Calculations on Ga3AlO6 in Cm, #8 with PBE+D3 (remark: doubtful: the differences between the cells may be largely numerical noise or rounding) yield a hole mass (harmonic mean over directions) of 3.211 m_e. With vdW-DF2, we obtain for InGa3O6 in Cm, #8 (ε_[100] = -3%, uniaxial) (remark: doubtful) a hole mass (harmonic mean over directions) of 3.342 m_e. With GLLB-SC, we obtain for Sr2ZnN2 in I4/mmm, #139 ((100) plane strained biaxially by -2%) (remark: doubtful) a hole mass (harmonic mean over directions) of 0.971 m_e. With PBE, we obtain for Sc4Ga3AlN8 in P-4, #81 a hole mass (harmonic mean over directions) of 3.917 m_e. Calculations on PbAl2HfO6 in R32 with LDA yield a hole mass (harmonic mean over directions) of 1.317 m_e. With optB88-vdW, we obtain for c-BN (3 GPa) a hole mass (harmonic mean over directions) of 0.536 m_e. With PBE, we obtain for Mg2CdIn2SiO8 in Cm, #8 (remark: doubtful) a hole mass (harmonic mean over directions) of 2.439 m_e. With PBE, we obtain for LaPb2TaO6 in C2/m, #12 ((001) plane strained biaxially by +3%) a hole mass (harmonic mean over directions) of 0.783 m_e. Calculations on YSc3O6 in R3, #146 (ε_[0001] = +1.6%, uniaxial) with PBEsol (remark: doubtful) yield a hole mass (harmonic mean over directions) of 1.152 m_e. With PBEsol, we obtain for Ge3HfO8 in Immm (+1.5% uniaxial strain along [010]) a hole mass (harmonic mean over directions) of 1.540 m_e, an energy relative to the unstrained cell of 2.165 meV/atom and a uniaxial stress, positive in tension of 4.848 GPa. Calculations on AlB4N5 in R3m, #160 with WC yield a hole mass (harmonic mean over directions) of 0.982 m_e. Calculations on InScN2 in P3m1, #156 with LDA (remark: doubtful) yield a hole mass (harmonic mean over directions) of 0.643 m_e. With mBJ, we obtain for Lu2HfSiO7 in Cm (remark: doubtful) a hole mass (harmonic mean over directions) of 2.574 m_e. Calculations on In2Ga3Al3N8 in Pm, #6 with PBEsol yield a hole mass (harmonic mean over directions) of 0.540 m_e. With PBE, we obtain for Ba2ZrSnO6 in Fm-3m, #225 a hole mass (harmonic mean over directions) of 1.167 m_e. With r²SCAN+D3(BJ), we obtain for Ga4Te3Se in P3m1, #156 a hole mass (harmonic mean over directions) of 0.254 m_e. With PBEsol, we obtain for Li2SO4 in Fddd (remark: doubtful) a hole mass (harmonic mean over directions) of 4.534 m_e. Calculations on Pb3AsPO8 in R3m (at 8 GPa) with r2SCAN (remark: doubtful) yield a hole mass (harmonic mean over directions) of 1.431 m_e. Calculations on BaZrS3 in P3m1, #156 with optB88-vdW yield a hole mass (harmonic mean over directions) of 0.944 m_e, a shear modulus (Hill average) of 17.43 GPa, a Young's modulus (Hill average) of 47.85 GPa, an elastic constant C11 of 89.43 GPa and an elastic constant C12 of 70.38 GPa. As measured, BaZrS3 (Pnma) has a Young's modulus of 84.2 GPa (single crystal, nanoindentation). With LDA, we obtain for CdS in P6_3mc, #186 (in the CdSe lattice) a hole mass (harmonic mean over directions) of 0.238 m_e. Experimentally, unstrained CdS (P63mc) has a hole mass of 0.8 m_e (300 K). Calculations on Ga4PNSb2 in I-4, #82 with LDA (remark: doubtful) yield a hole mass (harmonic mean over directions) of 0.959 m_e. With vdW-DF-cx, we obtain for CaTiO2Cl2 in Pmm2, #25 (remark: doubtful) a hole mass (harmonic mean over directions) of 1.781 m_e. Calculations on Sr2CaTi2O7 in I4mm (+2.25% biaxial strain in the (100) plane) with PBE yield a hole mass (harmonic mean over directions) of 1.473 m_e, an energy relative to the unstrained cell of 10.91 meV/atom and a mean in-plane stress, positive in tension of 5.997 GPa. With PBEsol, we obtain for La4LuSc3O12 in P-1 (+2% uniaxial strain along [001], other dimensions held) (remark: doubtful) a hole mass (harmonic mean over directions) of 1.089 m_e.